Calculated properties

Within r²SCAN, the (001) surface of BaSiP2 (C2/c) is found to have an ionization potential (IP) of 4.40 eV.

The (103) surface of Hf4PdAg (P4/mmm) was studied in r²SCAN, where its specific surface energy equals 1.79 J m-2.

Ba2Mg(BO3)2 (R-3m) was studied in HSE, where its calculated direct gap E_g^dir equals 6.61 eV.

cubic BaSnO3 was studied in r2SCANh, where its calculated VBM–CBM gap equals 2.55 eV. Experiment gives it a band gap of 2.99 eV (cubic perovskite, single crystal, 297 K, indirect, optical transmission).

The (02-1) surface of Ni7PtSi8 (P-1) (no spin) was studied in r²SCAN, where its work function Φ equals 4.89 eV.

MgAu2 (Cmcm) was studied in r2SCAN+rVV10, from the Fermi surface, where its direction-averaged plasma frequency equals 6.97 eV.

Within r²SCAN, LuAl3C3 (Pbca) (temperature: 300) is found to have a proportion of heat-carrying phonon scattering due to four-phonon interactions in an r2SCAN BTE calculation at 300 K of 18.5 % and a mean free path above which phonons carry half of the heat at 300 K (Boltzmann transport, r²SCAN) of 11.5 nm.

Within HSE, BaO3 (Aea2) is found to have a calculated VBM–CBM gap of 4.49 eV.

Within HSE, NaDyO2 (C2/c) (remark: 4f levels left out) is found to have a calculated VBM–CBM gap of 5.78 eV.

Within AMSET without the carriers' screening of phonons (r2SCAN's bands fitted to HSE06's, with spin-orbit coupling), BaGe2O5 (Cmce) is found to have an n-type carrier mobility at 900 K computed with AMSET of 10 cm2/V·s, a maximum n-type power factor at 900 K (AMSET) of 2.2 μW/(cm K²), a Seebeck coefficient calculated with AMSET at 900 K and an electron concentration of 10¹⁹ cm⁻³ of -290 μV K⁻¹, a ZT at optimal n-type doping (T = 900 K, assumed κ_L) of 0.17, an AMSET electron mobility along the second-best axis at 900 K of 11 cm2/V·s and a 1/τ_POP (electrons, pure crystal, 900 K) of 490.1 per ps.

Within r²SCAN, antiperovskite Mn3InN (Pm-3m) is found to have a largest local moment of 3.29 μB, a magnetization of 0.59 T, a modulus of the electron spin polarization P(E_F) of 12 % and a lowest energy among non-FM spin configurations, referenced to FM of -99 meV per magnetic atom. Experiment gives it a saturation moment per atom of 0.618 μB (perovskite, ferromagnetic, per Mn atom).

Within r2SCAN, with independent particles, Pu2AlSi2 (P4/mbm) is found to have a k (film, λ = 248 nm) of 2.49 and a n (film, λ = 248 nm) of 2.06.

Within r²SCAN, CrP2O7 (P21) is found to have a largest local moment of 1.71 μB, a magnetization of 0.19 T and a lowest energy among non-FM spin configurations, referenced to FM of 5 meV per magnetic atom.

Cd3SeS2 (Fdd2) was studied in derived from AMSET without the carriers' screening of phonons (r2SCAN's bands fitted to HSE06's, with spin-orbit coupling), and from the phonons' Boltzmann equation (r2SCAN+rVV10), where its peak n-type ZT at 600 K with the lattice thermal conductivity scaled from 300 K equals 0.119.

Within HSE, chalcopyrite AgGaTe2 is found to have a calculated VBM–CBM gap of 1.18 eV. Experimentally, it has a band gap of 1.32 eV.

In2SnBi2 (C2/m) was studied in Meep, on r2SCAN+rVV10, where its wire-grid polarizer extinction ratio at 193 nm equals 2.5 dB and its wire-grid transmittance T at λ = 193 nm equals 29 %.